Formula; Symmetry; Case; Method; Remark; Result; measured
BaVRuO6; No. 149; (11-20)-oriented surface, slab thickness = 10.2 Å; HSE12; not the ground state; magnetic moment 0.11 μB per atom; -
La2O3; No. 167; (0001)-oriented surface, slab thickness = 10.3 Å; optB86b-vdW; -; ionization energy 3.09 eV; -
CsVCl6; No. 12; (010)-oriented surface, slab thickness = 17.2 Å; MS0; -; electron affinity 6.21 eV; -
GaSb-I; -; neutral H_i defect, calculated in a cell of 32 atoms; DFT-LDA; doubtful; "net spin moment of the cell 0.000 μB; largest spin moment on one atom 0.000 μB"; -
ordered In0.6Ga0.4P0.6Sb0.4; No. 8; (010)-oriented surface, slab thickness = 4.2 Å; HISS; -; calculated band gap 2.39 eV; -
ZnAg; No. 227; -; DFT (PBEsol); -; volume 15.4 Å³ per atom; ZnAg (Pm-3m): volume = 15.72 Å³/atom (diffraction)
AsS2; -; neutral As-on-S antisite (next to 1 S) in a sheet, 30-atom cell; r2SCAN meta-GGA; doubtful; work function 5.50 eV; -
VPd2Cu; No. 123; (110)-oriented surface, slab thickness = 5.8 Å; DFT (PBEsol); -; surface energy 2.13 J/m²; -
ordered Zr0.5Ti0.5B2; No. 191; Nb_Ti defect, 11.1% Nb-doped; DFT (PBEsol); -; density of states within about 0.4 eV of the Fermi level 0.143 states/eV per atom; -
ordered HgS0.5Se0.5; No. 122; (110)-oriented surface, slab thickness = 8.5 Å; HISS; -; calculated band gap 1.68 eV; -
In5Ga3NAs7; No. 146; -; MGGAC; -; calculated band gap 0.00 eV; -
CsIn5S8; No. 12; neutral v_In defect (site 3 of 3), calculated in a cell of 42 atoms; HSE06 hybrid DFT; -; "calculated widest gap near the Fermi level 1.722 eV; calculated gap between filled and empty levels 0.000 eV"; -